Calculated properties

## Sm3Mn4Sn4 [Immm]
r2SCAN results
mean atomic volume: 23.2 Å3/atom

## half-Heusler ScAuSn [F-43m]
r2SCAN results
shear modulus: 51 GPa
E: 131 GPa

## Sc3NiC4 [Immm]
r2SCAN results
calculated VBM–CBM gap: 0.00 eV
experiment: band gap = 0 eV (a metal, no gap)

## Fe9Ti7O24 [P1]
r2SCAN+U results
remark: the magnetic order is undecided
net magnetic moment μ: 0.70 Bohr magnetons per atom

## α-Ta5Si3 [I4/mcm]
PBEsol results
mean atomic volume: 15.6 Å3/atom
experiment: volume = 15.76 Å³/atom (diffraction)

## Heusler Fe2VSi
PBEsol+DMFT at 600 K with a fixed double counting, paramagnetic results
DMFT spectral gap in the paramagnetic state: 0.0 eV
m*/m_band (DMFT): 1.86
γ_DMFT per f.u.: 24.0 mJ/(mol K²)
largest equal-time local moment ⟨m_z²⟩^(1/2) from dynamical mean-field theory (DMFT): 1.76 μB
long-lived local magnetic moment (DMFT): 0.59 μB

## Ti2CrPd [P4/mmm]
r2SCAN results
compression modulus: 150 GPa

## KBaI3 [R3c]
r2SCAN+rVV10 results
compression modulus: 13 GPa

## ScO [Pmmn]
r2SCAN results
compression modulus: 135 GPa

## SrTiN2 [P4/nmm]
HSE06 results
calculated minimum direct energy gap: 1.96 eV
experiment: band gap = 1.63 eV (polycrystal, optical absorption edge)

## rock-salt TlI
r2SCAN results
mean atomic volume: 43.8 Å3/atom
experiment: TlI (Pm-3m): volume = 36.99 Å³/atom (diffraction)

## Fe4Ti2O9 [Cc]
r2SCAN results
mean atomic volume: 10.2 Å3/atom